DFT results

We ran r2SCAN+rVV10 on PtCs$_{3}$F (space group No. 221) and found that its volume is 34.8 Å³ per atom. When MoPt2-type Pt$_{2}$V is calculated with r2SCAN meta-GGA, the volume is 14.4 Å³ per atom. As measured, it has a volume of 14.39 Å³/atom (diffraction).